SnPO3F (P21/c): theory against experiment

Volume. Calculations give 14.47 Å³/atom with r²SCAN+rVV10, 14.97 Å³/atom with rVV10, 14.81 Å³/atom with HSE06+D3 and 14.01 Å³/atom with vdW-DF-cx. Experiment gives 14.88 Å³/atom (diffraction).